DFT results

According to r2SCAN+SOC, HfAuCuAl (space group #216) has a volume of 16.3 Å³ per atom.
At the PET-OMat-S (machine-learned potential) level, Co₂NiRu₅ (space group #139) shows a volume of 12.7 Å³ per atom.
At the DFT-PBEsol level, CdHgTe2 (space group I-42d) shows a volume of 34.4 Å³ per atom.
At the PBEsol+D3(BJ) level, RbNaZnS₂ (space group #15) shows a volume of 23.9 Å³ per atom.
At the rVV10 level, IBrCl₂ (space group #2) shows a volume of 31.4 Å³ per atom.
According to MACE-MPA-0 (machine-learned potential), K2TeO4 (space group I4/mmm) has a volume of 16.1 Å³ per atom. As measured, K2TeO4 (Pnma) has a volume of 18.52 Å³/atom (diffraction).
At the rVV10 level, 2H-molybdenum ditelluride (space group #194) shows a volume of 26.6 Å³ per atom. In experiments on MoTe2 (P63/mmc), the volume is 24.96 Å³/atom (diffraction).
According to DFT-PBEsol, indium antimonide (ε_[110] = +2%, uniaxial) has a volume of 34.9 Å³ per atom. When unstrained InSb (F-43m) is measured, the volume is 33.98 Å³/atom (diffraction).